Relaxed structures from a DFT study of Ta on Si's site in Si2CN4 (Aea2)

They can include metastable forms and reference structures, such as a clean host or a free molecule. Learned potentials proposed many of the starting structures, and made any amorphous part.

A periodic cell (C12N48Si23Ta, charge +1), relaxed in r2SCAN with forces of up to 0.16 eV/Å left:
84
Lattice="10.9346 0 0 5.4673 -6.963 -7.2743 5.4673 6.963 -7.2743" pbc="T T T"
C 16.37 0.031 -14.338
C 10.849 -0.248 -14.186
N 19.291 -1.2 -11.958
N 13.802 -1.156 -11.869
C 13.685 0.043 -11.855
C 19.128 -0.007 -11.92
N 13.564 1.243 -11.778
N 18.961 1.184 -11.827
Si 7.746 -4.171 -9.778
Si 15.875 -2.776 -9.765
Si 13.17 -4.15 -9.712
Si 10.439 -2.79 -9.73
Si 11.46 2.844 -9.718
Si 16.954 2.793 -9.733
Si 8.707 4.13 -9.681
Si 14.232 4.166 -9.681
C 10.912 0.032 -9.487
C 16.43 -0.017 -9.461
N 11.084 1.224 -9.465
N 16.592 1.168 -9.499
N 10.731 -1.158 -9.447
N 16.264 -1.208 -9.346
N 17.119 -3.798 -9.115
N 11.667 -3.74 -8.964
N 8.926 -3.198 -8.982
N 12.979 3.205 -8.981
N 15.732 3.713 -8.957
N 10.246 3.818 -8.967
N 14.426 -3.231 -8.93
N 7.518 3.131 -8.948
Ta 5.892 -4.228 -7.277
Si 11.476 -4.129 -7.294
Si 8.789 -2.812 -7.308
Si 14.109 -2.748 -7.297
Si 7.718 2.754 -7.281
Si 13.121 2.834 -7.306
Si 15.91 3.949 -7.279
Si 10.399 4.177 -7.291
N 13.525 -1.19 -7.195
N 11.027 -5.732 -7.055
C 8.253 -0.035 -7.07
C 13.523 0.016 -7.14
N 8.242 -1.244 -7.037
N 8.258 1.169 -7.044
N 13.5 1.212 -7.037
N 10.764 5.799 -7.013
N 5.49 5.531 -6.941
N 5.318 -5.995 -6.831
N 11.62 3.204 -6.552
N 14.378 3.742 -6.558
N 8.874 3.814 -6.553
N 7.61 -3.829 -6.507
N 12.997 -3.817 -6.536
N 10.293 -3.114 -6.545
N 15.622 -2.951 -6.464
N 6.175 2.972 -6.53
Si 13.139 -4.157 -4.855
Si 10.435 -2.769 -4.859
Si 11.478 2.849 -4.878
Si 14.238 4.144 -4.898
Si 8.736 4.19 -4.884
Si 7.716 -4.107 -4.797
Si 4.896 -2.734 -4.767
Si 6.04 2.799 -4.824
N 10.847 -1.155 -4.591
C 10.947 0.046 -4.612
N 11.044 1.248 -4.566
N 5.256 -1.15 -4.392
C 5.465 0.035 -4.431
N 5.668 1.218 -4.386
N 13.036 3.145 -4.166
N 10.271 3.867 -4.157
N 6.15 -3.757 -4.138
N 11.624 -3.779 -4.121
N 3.396 -3.179 -4.078
N 8.909 -3.091 -4.098
N 7.557 3.198 -4.107
N 4.823 3.82 -4.137
N 2.813 -1.213 -2.156
C 2.689 -0.019 -2.16
N 8.049 1.189 -2.183
C 8.258 0.005 -2.148
N 2.54 1.181 -2.085
N 8.478 -1.176 -2.042

A periodic cell (C12N48Si23Ta, charge -1), relaxed in r2SCAN with forces of up to 0.22 eV/Å left:
84
Lattice="10.9346 0 0 5.4673 -6.963 -7.2743 5.4673 6.963 -7.2743" pbc="T T T"
C 21.449 -0.066 -14.389
C 16.454 0.006 -14.33
N 13.326 1.211 -12.026
N 19.284 -1.177 -11.896
C 19.158 0.022 -11.901
C 13.668 0.054 -11.926
N 14.003 -1.1 -11.786
N 19.033 1.22 -11.842
Si 7.867 -4.308 -9.839
Si 13.148 -4.149 -9.709
Si 10.429 -2.794 -9.72
Si 16.922 2.685 -9.674
Si 11.442 2.865 -9.711
Si 14.216 4.124 -9.702
Si 16.041 -3.003 -9.55
Si 8.664 4.125 -9.61
N 16.563 -1.36 -9.504
N 10.784 -1.164 -9.477
C 16.569 -0.155 -9.464
C 10.947 0.028 -9.511
N 11.113 1.222 -9.49
N 16.578 1.061 -9.359
N 17.238 -4.259 -9.247
N 8.916 -3.195 -8.994
N 12.95 3.222 -8.953
N 15.71 3.682 -8.961
N 11.64 -3.759 -8.948
N 14.396 -3.279 -8.906
N 7.493 3.094 -8.904
N 10.212 3.777 -8.918
N 13.414 -1.139 -7.391
Ta 5.751 -4.1 -7.344
Si 11.466 -4.128 -7.272
Si 8.769 -2.767 -7.331
Si 14.082 -2.695 -7.295
Si 13.131 2.861 -7.277
Si 15.895 4.127 -7.308
Si 10.408 4.156 -7.25
N 8.554 -1.1 -7.17
C 13.492 0.055 -7.217
Si 7.689 2.836 -7.214
N 15.712 -5.852 -7.13
N 11.123 -5.76 -7.01
C 8.327 0.072 -7.038
N 13.555 1.243 -7.017
N 5.392 5.727 -7.038
N 10.861 5.771 -7.045
N 8.124 1.248 -6.848
N 14.367 3.83 -6.575
N 12.951 -3.733 -6.492
N 7.508 -3.599 -6.546
N 10.243 -3.183 -6.527
N 6.159 3.171 -6.519
N 11.618 3.179 -6.513
N 8.89 3.862 -6.488
N 15.519 -2.775 -6.386
Si 7.593 -4.079 -4.907
Si 14.235 4.172 -4.902
Si 13.119 -4.132 -4.827
Si 10.391 -2.87 -4.835
Si 11.504 2.791 -4.825
Si 6.038 2.874 -4.845
Si 8.816 4.201 -4.786
Si 4.818 -2.656 -4.724
N 11.183 1.126 -4.663
C 10.99 -0.061 -4.627
N 5.711 1.241 -4.575
N 10.807 -1.256 -4.542
C 5.428 0.086 -4.421
N 5.151 -1.074 -4.205
N 13.092 3.117 -4.209
N 11.579 -3.886 -4.084
N 6.097 -3.676 -4.108
N 8.861 -3.206 -4.1
N 7.533 3.272 -4.087
N 4.809 3.833 -4.124
N 3.327 -3.132 -4.009
N 10.286 3.719 -4.038
N 3.141 1.119 -2.433
N 7.942 1.149 -2.304
C 2.963 -0.06 -2.226
C 8.222 -0.019 -2.236
N 8.49 -1.192 -2.129
N 2.791 -1.231 -1.961

A periodic cell (C12N48Si23Ta, charge -1, atomic moments summing to 1.4 μB), relaxed in r2SCAN with forces of up to 0.23 eV/Å left:
84
Lattice="10.9346 0 0 5.4673 -6.963 -7.2743 5.4673 6.963 -7.2743" pbc="T T T"
C 16.444 0.028 -14.338
N 19.307 -1.178 -11.929
C 19.166 0.02 -11.921
C 13.664 0.06 -11.858
N 13.321 1.215 -11.851
N 14.006 -1.101 -11.8
N 19.017 1.215 -11.848
Si 7.783 -4.184 -9.776
Si 13.196 -4.133 -9.714
Si 15.973 -2.913 -9.716
Si 10.459 -2.781 -9.732
Si 16.943 2.736 -9.708
Si 11.451 2.885 -9.722
Si 14.233 4.133 -9.706
Si 8.679 4.139 -9.638
N 10.783 -1.139 -9.514
C 16.467 -0.094 -9.466
C 10.934 0.056 -9.527
N 16.568 1.109 -9.47
N 11.078 1.252 -9.486
N 16.365 -1.291 -9.398
N 17.187 -3.935 -9.136
N 11.693 -3.724 -8.96
N 8.96 -3.182 -8.997
N 12.969 3.22 -8.965
N 15.727 3.692 -8.956
N 14.457 -3.257 -8.914
N 7.515 3.086 -8.93
N 10.228 3.819 -8.938
N 13.418 -1.155 -7.394
Si 11.504 -4.106 -7.288
Si 8.772 -2.839 -7.315
Si 14.134 -2.692 -7.293
Si 13.133 2.848 -7.296
Si 15.924 4.031 -7.282
Si 10.407 4.178 -7.271
N 15.577 -6.079 -7.177
Ta 5.686 -4.349 -7.207
C 13.485 0.039 -7.223
Si 7.718 2.777 -7.248
N 11.149 -5.743 -7.058
N 8.454 -1.18 -7.12
C 15.978 6.716 -7.072
C 8.333 0.01 -7.048
N 13.535 1.228 -7.025
N 10.813 5.797 -7.013
N 8.238 1.21 -6.918
N 5.492 5.588 -6.922
N 7.603 -3.765 -6.551
N 14.38 3.779 -6.567
N 13 -3.747 -6.515
N 10.297 -3.146 -6.54
N 6.178 3.033 -6.528
N 11.621 3.191 -6.541
N 8.881 3.852 -6.531
N 15.587 -2.753 -6.415
Si 7.622 -4.084 -4.903
Si 10.41 -2.84 -4.851
Si 11.516 2.81 -4.863
Si 14.249 4.16 -4.901
Si 13.151 -4.125 -4.846
Si 6.061 2.842 -4.834
Si 8.788 4.222 -4.85
Si 4.863 -2.644 -4.749
N 10.794 -1.214 -4.557
C 10.975 -0.021 -4.622
N 11.158 1.17 -4.629
N 5.758 1.23 -4.472
C 5.446 0.078 -4.356
N 5.14 -1.074 -4.163
N 13.067 3.152 -4.182
N 11.618 -3.832 -4.104
N 6.124 -3.661 -4.112
N 8.893 -3.189 -4.101
N 7.561 3.271 -4.098
N 4.83 3.822 -4.135
N 10.291 3.782 -4.134
N 3.368 -3.138 -4.035
N 2.835 1.164 -2.314
N 7.999 1.171 -2.291
C 2.787 -0.035 -2.191
C 8.251 -0.004 -2.232
N 8.494 -1.184 -2.134
N 2.742 -1.233 -2.012

A periodic cell (C12N48Si23Ta, charge -3), relaxed in r2SCAN with forces of up to 0.27 eV/Å left:
84
Lattice="10.9346 0 0 5.4673 -6.963 -7.2743 5.4673 6.963 -7.2743" pbc="T T T"
C 16.392 -0.016 -14.269
C 10.839 -0.069 -14.246
N 13.564 -1.213 -12.067
C 13.508 -0.014 -11.979
N 19.48 -1.142 -11.87
C 19.217 0.032 -11.842
N 13.428 1.183 -11.84
N 18.956 1.208 -11.75
N 15.701 -2.94 -11.358
Si 13.203 -4.173 -9.664
Si 10.518 -2.81 -9.698
Si 15.811 -2.455 -9.67
N 15.388 -0.754 -9.671
Si 11.472 2.829 -9.673
Si 16.972 2.88 -9.667
Si 14.189 4.088 -9.672
Si 7.714 -4.132 -9.628
Si 8.78 4.212 -9.642
N 11.075 -1.206 -9.549
C 11.062 -0.002 -9.51
C 16.035 0.257 -9.527
N 11.054 1.203 -9.419
N 16.705 1.247 -9.329
N 9.018 -3.048 -8.965
N 11.683 -3.823 -8.92
N 14.391 -3.227 -8.869
N 12.98 3.142 -8.886
N 7.536 3.256 -8.922
N 10.28 3.79 -8.885
N 15.716 3.787 -8.928
Ta 16.815 -4.085 -7.984
Si 8.735 -2.85 -7.297
Si 7.705 2.801 -7.274
Si 11.482 -4.159 -7.24
Si 14.147 -2.766 -7.215
Si 13.103 2.838 -7.162
Si 10.458 4.084 -7.172
Si 15.908 4.119 -7.24
N 13.474 -1.201 -7.093
N 8.119 1.176 -7.13
N 5.328 -5.834 -6.963
N 11.125 -5.787 -6.959
C 8.26 -0.019 -7.05
C 13.522 0.005 -7.039
N 10.722 5.763 -6.971
N 8.408 -1.207 -6.916
N 13.558 1.207 -6.941
N 5.473 5.673 -6.926
N 7.526 -3.806 -6.572
N 12.99 -3.818 -6.469
N 10.269 -3.188 -6.503
N 15.659 -2.929 -6.497
N 6.182 3.09 -6.52
N 8.906 3.741 -6.499
N 14.392 3.787 -6.497
N 11.655 3.203 -6.368
Si 7.611 -4.146 -4.91
N 10.867 1.175 -4.918
Si 8.729 4.179 -4.851
Si 13.149 -4.128 -4.792
Si 4.926 -2.785 -4.843
Si 10.376 -2.827 -4.828
Si 6.062 2.799 -4.832
Si 14.266 4.149 -4.82
C 10.79 -0.007 -4.708
N 5.733 1.172 -4.557
N 10.7 -1.203 -4.508
C 5.511 -0.009 -4.49
N 5.302 -1.187 -4.351
Si 11.423 2.741 -4.383
N 6.136 -3.771 -4.081
N 11.622 -3.763 -4.071
N 8.867 -3.235 -4.079
N 7.573 3.15 -4.066
N 13.071 3.234 -4.056
N 4.867 3.781 -4.1
N 3.422 -3.15 -4.044
N 11.389 2.19 -2.553
C 8.205 -0.047 -2.174
C 3.02 0.079 -2.189
N 8.049 1.146 -2.155
N 3.105 1.279 -2.239
N 8.328 -1.245 -2.135
N 2.954 -1.134 -2.09

A periodic cell (C12N48Si23Ta, charge -2, atomic moments summing to 0.7 μB), relaxed in r2SCAN with forces of up to 0.21 eV/Å left:
84
Lattice="10.9346 0 0 5.4673 -6.963 -7.2743 5.4673 6.963 -7.2743" pbc="T T T"
C 16.386 0.01 -14.319
C 10.713 0.035 -13.996
N 13.739 -1.166 -12.024
C 13.605 0.027 -11.925
N 19.314 -1.199 -11.827
C 19.097 -0.01 -11.834
N 13.465 1.218 -11.778
N 18.854 1.17 -11.775
N 15.755 -3.063 -11.323
Si 7.92 -4.505 -9.817
Si 13.178 -4.133 -9.665
Si 10.41 -2.86 -9.686
N 15.549 -0.859 -9.659
Si 11.485 2.808 -9.704
Si 16.935 2.898 -9.661
Si 8.759 4.136 -9.652
Si 14.195 4.149 -9.681
Si 15.918 -2.567 -9.604
N 10.699 -1.207 -9.455
C 10.926 -0.024 -9.491
C 16.082 0.212 -9.512
N 11.143 1.163 -9.471
N 16.609 1.284 -9.312
N 17.443 -5.073 -9.168
N 8.918 -3.315 -8.966
N 11.658 -3.769 -8.921
N 14.398 -3.243 -8.863
N 7.517 3.22 -8.915
N 12.996 3.157 -8.927
N 10.265 3.731 -8.91
N 15.724 3.876 -8.926
Ta 5.845 -4.1 -7.719
Si 8.707 -2.865 -7.319
Si 7.691 2.818 -7.256
Si 11.46 -4.128 -7.246
Si 14.096 -2.718 -7.233
N 8.389 -1.198 -7.16
N 13.341 -1.178 -7.232
Si 13.154 2.844 -7.236
Si 10.426 4.131 -7.248
Si 15.906 4.219 -7.237
C 8.23 -0.006 -7.125
C 13.447 0.02 -7.114
N 11.071 -5.757 -6.989
N 8.083 1.191 -7.046
N 13.53 1.216 -6.953
N 10.766 5.779 -7.044
N 5.375 5.785 -6.87
N 5.165 -5.739 -6.546
N 7.53 -3.769 -6.516
N 12.964 -3.795 -6.474
N 10.247 -3.147 -6.522
N 15.583 -2.769 -6.462
N 6.184 3.193 -6.516
N 11.658 3.229 -6.472
N 8.926 3.756 -6.492
N 14.384 3.811 -6.519
Si 7.63 -4.12 -4.87
Si 13.121 -4.142 -4.804
Si 10.377 -2.786 -4.843
Si 4.896 -2.729 -4.81
Si 6.059 2.829 -4.845
Si 11.476 2.869 -4.773
Si 14.226 4.133 -4.839
Si 8.771 4.185 -4.827
N 5.827 1.169 -4.68
N 10.977 1.245 -4.703
N 10.709 -1.149 -4.563
C 10.854 0.05 -4.646
C 5.532 0.016 -4.506
N 5.259 -1.14 -4.274
N 6.134 -3.734 -4.09
N 11.606 -3.736 -4.07
N 8.873 -3.169 -4.082
N 13.048 3.115 -4.123
N 7.557 3.219 -4.062
N 4.812 3.754 -4.094
N 3.408 -3.197 -4.043
N 3.514 1.084 -2.697
C 3.245 -0.06 -2.4
C 8.165 -0.009 -2.182
N 8.017 1.184 -2.177
N 2.982 -1.195 -2.063
N 8.283 -1.208 -2.132

A periodic cell (C12N48Si23Ta, atomic moments summing to 0.7 μB), relaxed in r2SCAN with forces of up to 0.20 eV/Å left:
84
Lattice="10.9346 0 0 5.4673 -6.963 -7.2743 5.4673 6.963 -7.2743" pbc="T T T"
C 21.55 -0.185 -14.288
C 16.436 0.02 -14.348
N 19.29 -1.186 -11.913
C 13.68 0.049 -11.882
C 19.153 0.012 -11.916
N 13.36 1.212 -11.898
N 19.014 1.208 -11.858
N 13.997 -1.115 -11.808
Si 7.791 -4.223 -9.796
Si 13.183 -4.132 -9.713
Si 15.953 -2.905 -9.725
Si 10.44 -2.786 -9.728
Si 16.931 2.718 -9.713
Si 11.448 2.866 -9.732
Si 14.231 4.147 -9.706
Si 8.668 4.113 -9.641
N 10.754 -1.15 -9.482
C 16.479 -0.114 -9.461
C 10.935 0.04 -9.513
N 16.544 1.089 -9.479
N 11.114 1.232 -9.487
N 16.418 -1.318 -9.375
N 17.166 -3.981 -9.136
N 11.677 -3.73 -8.963
N 8.932 -3.198 -8.992
N 12.959 3.237 -8.981
N 15.72 3.684 -8.964
N 10.222 3.799 -8.955
N 14.451 -3.252 -8.914
N 7.503 3.066 -8.933
N 13.441 -1.143 -7.359
Si 11.493 -4.12 -7.293
Si 8.787 -2.799 -7.323
Si 14.108 -2.689 -7.301
Si 13.13 2.862 -7.311
Si 15.905 4.028 -7.297
Si 10.401 4.172 -7.288
Ta 5.78 -4.218 -7.226
C 13.501 0.055 -7.214
Si 7.705 2.788 -7.246
N 11.137 -5.75 -7.056
N 8.443 -1.164 -7.12
N 15.815 -5.967 -6.994
C 8.312 0.026 -7.034
N 13.544 1.245 -7.041
N 5.466 5.613 -6.999
N 10.807 5.789 -7.036
N 8.198 1.218 -6.887
N 11.619 3.192 -6.555
N 14.37 3.798 -6.568
N 12.991 -3.751 -6.519
N 7.579 -3.712 -6.528
N 10.278 -3.166 -6.538
N 6.167 3.06 -6.528
N 8.876 3.854 -6.536
N 15.576 -2.8 -6.417
Si 7.647 -4.092 -4.862
Si 10.418 -2.831 -4.854
Si 11.507 2.805 -4.884
Si 8.781 4.204 -4.854
Si 14.235 4.161 -4.898
Si 13.134 -4.14 -4.849
Si 6.047 2.849 -4.835
Si 4.842 -2.656 -4.732
N 10.814 -1.213 -4.573
C 10.982 -0.019 -4.628
N 11.157 1.173 -4.624
N 5.73 1.237 -4.476
C 5.442 0.078 -4.386
N 5.156 -1.084 -4.216
N 13.051 3.15 -4.178
N 11.603 -3.844 -4.107
N 6.111 -3.694 -4.142
N 8.891 -3.165 -4.108
N 7.551 3.262 -4.098
N 4.817 3.827 -4.133
N 10.288 3.772 -4.134
N 3.35 -3.146 -4.043
N 2.826 1.138 -2.301
N 8.019 1.183 -2.261
C 2.779 -0.063 -2.187
C 8.267 0.006 -2.215
N 8.518 -1.171 -2.12
N 2.737 -1.258 -2.011

A periodic cell (C12N48Si23Ta, charge -4, atomic moments summing to 0.7 μB), relaxed in r2SCAN with forces of up to 0.18 eV/Å left:
84
Lattice="10.9346 0 0 5.4673 -6.963 -7.2743 5.4673 6.963 -7.2743" pbc="T T T"
C 16.401 0.066 -14.293
C 20.839 -0.267 -13.404
C 19.648 -0.031 -12.359
N 19.273 1.184 -12.053
N 13.745 -1.183 -11.953
N 19.132 -1.155 -11.88
C 13.674 0.018 -11.853
N 13.588 1.212 -11.68
Si 7.679 -4.127 -9.777
Si 15.874 -2.727 -9.755
Si 13.201 -4.199 -9.699
Si 10.429 -2.817 -9.729
Si 11.482 2.869 -9.723
Si 17.01 2.905 -9.716
Si 14.229 4.243 -9.658
Si 8.764 4.319 -9.716
N 10.779 -1.154 -9.478
N 16.116 -1.061 -9.525
C 10.882 0.05 -9.518
C 16.388 0.108 -9.484
N 10.981 1.255 -9.496
N 16.616 1.289 -9.363
N 17.095 -3.68 -9.12
N 11.675 -3.74 -8.969
N 8.934 -3.2 -8.96
N 14.379 -3.128 -8.995
N 13.027 3.127 -8.992
N 7.594 3.231 -8.981
N 10.304 3.896 -8.974
N 15.794 3.882 -8.941
Ta 6.048 -4.81 -7.422
Si 11.543 -4.086 -7.291
Si 8.778 -2.874 -7.272
Si 14.323 -2.873 -7.286
Si 13.074 2.673 -7.33
Si 7.729 2.824 -7.324
Si 10.435 4.211 -7.293
N 13.032 0.976 -7.214
Si 15.822 4.037 -7.22
C 13.548 -0.115 -7.124
C 8.23 -0.028 -7.101
N 8.124 1.177 -7.114
N 11.084 -5.701 -7.015
N 8.333 -1.231 -7.04
N 14.031 -1.208 -6.993
N 10.748 5.838 -6.953
N 5.087 -6.271 -6.737
N 11.63 3.224 -6.555
N 8.926 3.79 -6.556
N 7.687 -3.901 -6.471
N 13.033 -3.736 -6.537
N 15.795 -3.238 -6.536
N 10.339 -3.091 -6.539
N 6.229 3.154 -6.548
N 14.396 3.341 -6.545
N 15.606 5.418 -6.273
Si 14.325 4.277 -5.025
Si 13.298 -4.23 -4.875
Si 4.997 -2.84 -4.904
Si 6.054 2.817 -4.856
Si 11.539 2.904 -4.857
Si 8.748 4.159 -4.889
Si 7.775 -4.112 -4.802
Si 10.507 -2.778 -4.848
N 5.409 -1.207 -4.623
N 10.886 -1.136 -4.6
C 5.551 -0.014 -4.64
C 10.973 0.071 -4.62
N 5.694 1.185 -4.625
N 11.056 1.275 -4.61
N 13.091 3.173 -4.184
N 10.284 3.9 -4.171
N 6.233 -3.759 -4.108
N 11.723 -3.78 -4.128
N 3.483 -3.118 -4.099
N 8.993 -3.132 -4.071
N 7.578 3.16 -4.122
N 4.833 3.755 -4.103
C 8.203 0.007 -2.503
C 2.736 0.146 -2.337
N 8.339 -1.164 -1.991
N 2.847 -1.083 -2.006
N 8.075 1.189 -2.018
N 2.201 1.232 -1.837

A periodic cell (C12N48Si23Ta, charge -4, atomic moments summing to 1.8 μB), relaxed in r2SCAN with forces of up to 0.17 eV/Å left:
84
Lattice="10.9346 0 0 5.4673 -6.963 -7.2743 5.4673 6.963 -7.2743" pbc="T T T"
C 16.401 0.067 -14.294
C 20.84 -0.269 -13.403
C 19.649 -0.032 -12.358
N 19.274 1.183 -12.053
N 13.744 -1.183 -11.953
N 19.133 -1.156 -11.879
C 13.673 0.019 -11.853
N 13.588 1.213 -11.681
Si 7.678 -4.124 -9.776
Si 15.873 -2.725 -9.756
Si 13.202 -4.199 -9.699
Si 10.429 -2.817 -9.729
Si 11.481 2.87 -9.723
Si 17.01 2.906 -9.716
Si 14.23 4.244 -9.658
Si 8.764 4.32 -9.716
N 10.778 -1.154 -9.479
N 16.114 -1.059 -9.525
C 10.881 0.049 -9.519
C 16.387 0.11 -9.484
N 10.98 1.254 -9.496
N 16.616 1.291 -9.363
N 17.096 -3.676 -9.119
N 11.676 -3.74 -8.969
N 8.935 -3.202 -8.959
N 14.379 -3.128 -8.995
N 13.027 3.127 -8.991
N 7.594 3.232 -8.981
N 10.304 3.897 -8.974
N 15.794 3.882 -8.941
Ta 6.052 -4.819 -7.428
Si 11.544 -4.086 -7.291
Si 8.778 -2.874 -7.271
Si 14.325 -2.874 -7.285
Si 13.074 2.672 -7.33
Si 7.729 2.825 -7.324
Si 10.435 4.212 -7.293
N 13.03 0.975 -7.215
Si 15.822 4.035 -7.22
C 13.547 -0.116 -7.124
C 8.232 -0.027 -7.103
N 8.126 1.178 -7.115
N 11.084 -5.701 -7.015
N 8.336 -1.229 -7.042
N 14.03 -1.209 -6.993
N 10.747 5.839 -6.954
N 5.09 -6.274 -6.736
N 11.63 3.224 -6.554
N 8.926 3.791 -6.556
N 7.684 -3.897 -6.471
N 13.034 -3.736 -6.537
N 15.797 -3.24 -6.538
N 10.34 -3.09 -6.538
N 6.23 3.153 -6.547
N 14.395 3.34 -6.544
N 15.606 5.416 -6.272
Si 14.326 4.277 -5.025
Si 13.299 -4.231 -4.875
Si 4.997 -2.842 -4.906
Si 6.055 2.816 -4.855
Si 11.538 2.904 -4.857
Si 8.748 4.16 -4.889
Si 7.774 -4.111 -4.803
Si 10.506 -2.778 -4.847
N 5.409 -1.208 -4.623
N 10.885 -1.136 -4.599
C 5.552 -0.015 -4.641
C 10.972 0.071 -4.619
N 5.694 1.184 -4.624
N 11.055 1.275 -4.609
N 13.091 3.172 -4.183
N 10.284 3.901 -4.171
N 6.233 -3.758 -4.107
N 11.723 -3.779 -4.128
N 3.484 -3.118 -4.099
N 8.993 -3.132 -4.071
N 7.579 3.161 -4.121
N 4.833 3.753 -4.102
C 8.204 0.008 -2.504
C 2.729 0.148 -2.331
N 8.341 -1.163 -1.991
N 2.847 -1.082 -2.007
N 8.077 1.19 -2.018
N 2.194 1.232 -1.833

A periodic cell (C12N48Si23Ta, charge -2, atomic moments summing to 0.7 μB), relaxed in r2SCAN with forces of up to 0.19 eV/Å left:
84
Lattice="10.9346 0 0 5.4673 -6.963 -7.2743 5.4673 6.963 -7.2743" pbc="T T T"
C 21.575 -0.25 -14.255
N 19.304 -1.248 -11.908
C 19.133 -0.053 -11.886
C 13.742 0.065 -11.859
N 13.511 1.249 -11.896
N 18.974 1.142 -11.793
N 13.958 -1.119 -11.75
Si 7.867 -4.384 -9.695
Si 13.191 -4.122 -9.683
Si 15.996 -2.911 -9.669
Si 10.44 -2.809 -9.705
Si 16.974 2.744 -9.68
Si 11.499 2.823 -9.71
Si 14.266 4.165 -9.661
Si 8.726 4.199 -9.59
N 10.715 -1.159 -9.497
C 11.032 -0.002 -9.543
N 11.367 1.153 -9.544
C 16.522 -0.107 -9.399
N 16.623 1.095 -9.435
N 16.425 -1.308 -9.292
N 17.197 -4.004 -9.106
N 8.925 -3.142 -8.977
N 12.997 3.25 -8.951
N 11.715 -3.68 -8.948
N 14.467 -3.256 -8.889
N 7.516 3.142 -8.905
N 10.246 3.638 -8.934
N 15.738 3.663 -8.917
N 10.571 -5.673 -7.458
Si 11.36 -4.263 -7.323
Si 8.807 -2.795 -7.301
Si 14.074 -2.795 -7.251
Si 13.104 2.865 -7.275
Si 10.4 4.315 -7.333
N 10.687 5.939 -7.268
Ta 5.833 -4.289 -7.22
N 13.464 -1.212 -7.215
Si 7.756 2.816 -7.237
Si 15.932 3.969 -7.243
C 13.441 -0.003 -7.15
N 13.392 1.198 -7.056
N 15.85 -6.031 -7
N 8.426 -1.164 -7.044
C 8.355 0.036 -7.046
N 8.297 1.238 -6.983
N 5.478 5.546 -6.906
N 12.939 -3.891 -6.523
N 7.589 -3.688 -6.5
N 10.307 -3.114 -6.512
N 6.204 2.998 -6.494
N 11.643 3.328 -6.511
N 14.406 3.698 -6.521
N 8.908 3.856 -6.497
N 15.559 -2.939 -6.396
Si 11.528 2.844 -4.86
Si 13.128 -4.188 -4.829
Si 7.702 -4.068 -4.848
Si 10.448 -2.804 -4.837
Si 6.089 2.803 -4.797
Si 14.244 4.079 -4.849
Si 8.816 4.21 -4.833
Si 4.843 -2.736 -4.725
N 11.064 1.21 -4.716
C 10.978 0.01 -4.633
N 10.869 -1.19 -4.515
C 5.489 0.025 -4.397
N 5.798 1.186 -4.424
N 5.206 -1.143 -4.31
N 11.607 -3.847 -4.08
N 6.148 -3.738 -4.125
N 8.914 -3.115 -4.069
N 13.089 3.044 -4.122
N 7.595 3.242 -4.079
N 4.845 3.777 -4.111
N 10.32 3.811 -4.081
N 3.353 -3.18 -4.015
C 8.296 0.016 -2.152
N 8.022 1.186 -2.215
N 8.59 -1.152 -2.051
N 2.895 1.088 -2.019
N 3.032 -1.211 -1.876
C 3.44 -0.013 -1.546
C 4.693 0.083 -0.485

A periodic cell (C12N48Si23Ta, charge -3), relaxed in r2SCAN with forces of up to 0.28 eV/Å left:
84
Lattice="10.9346 0 0 5.4673 -6.963 -7.2743 5.4673 6.963 -7.2743" pbc="T T T"
C 16.383 0.019 -14.305
N 13.375 1.19 -12.043
N 19.291 -1.192 -11.933
C 13.613 0.012 -11.895
C 19.1 -0.004 -11.946
N 18.897 1.181 -11.904
N 13.848 -1.16 -11.704
Si 7.929 -4.336 -9.83
Si 13.093 -4.195 -9.69
Si 10.391 -2.805 -9.731
Si 16.971 2.767 -9.669
Si 11.405 2.856 -9.695
Si 14.191 4.091 -9.676
Si 8.726 4.333 -9.693
Si 16.021 -2.992 -9.524
N 16.466 -1.306 -9.475
N 10.813 -1.181 -9.459
C 10.952 0.013 -9.484
C 16.625 -0.109 -9.448
N 16.803 1.098 -9.37
N 11.107 1.208 -9.446
N 17.256 -4.221 -9.269
N 8.864 -3.076 -8.981
N 11.595 -3.76 -8.932
N 14.351 -3.293 -8.919
N 12.921 3.2 -8.932
N 7.463 3.382 -8.896
N 15.669 3.618 -8.934
N 10.193 3.759 -8.887
Ta 5.768 -4.155 -7.365
Si 11.409 -4.122 -7.266
Si 14.075 -2.753 -7.291
Si 8.732 -2.72 -7.313
N 13.451 -1.17 -7.338
Si 13.087 2.846 -7.253
Si 15.898 4.019 -7.268
N 15.811 -5.957 -7.179
C 13.479 0.026 -7.181
N 8.267 1.323 -7.161
Si 7.668 2.906 -7.25
Si 10.369 4.161 -7.235
C 8.356 0.123 -7.107
C 16.062 6.788 -7.133
N 11.026 -5.745 -6.976
N 8.504 -1.069 -7.017
N 13.485 1.219 -7.005
N 5.448 5.614 -7.017
N 10.834 5.779 -7.007
N 14.349 3.787 -6.565
N 12.906 -3.757 -6.502
N 7.497 -3.605 -6.534
N 10.215 -3.145 -6.513
N 6.129 3.015 -6.484
N 11.582 3.19 -6.488
N 8.851 3.889 -6.451
N 15.494 -2.913 -6.387
Si 7.579 -4.096 -4.896
Si 14.24 4.148 -4.892
Si 13.095 -4.14 -4.835
Si 10.359 -2.842 -4.822
Si 5.942 2.642 -4.768
Si 11.482 2.83 -4.789
Si 4.83 -2.663 -4.721
Si 8.736 4.15 -4.744
C 10.941 -0.028 -4.597
N 11.134 1.159 -4.641
N 10.744 -1.221 -4.515
N 5.285 -1.14 -4.35
N 5.518 1.145 -4.314
N 13.057 3.154 -4.199
N 6.084 -3.757 -4.1
N 11.562 -3.841 -4.085
N 8.842 -3.221 -4.079
N 7.5 3.138 -4.082
N 4.822 3.866 -4.144
N 3.34 -3.233 -4.03
N 10.246 3.75 -4.016
C 4.934 0.037 -3.915
C 3.74 0.102 -2.835
N 3.406 1.313 -2.491
N 3.178 -0.985 -2.345
C 8.187 -0.052 -2.16
N 8.49 -1.222 -2.103
N 7.901 1.116 -2.146
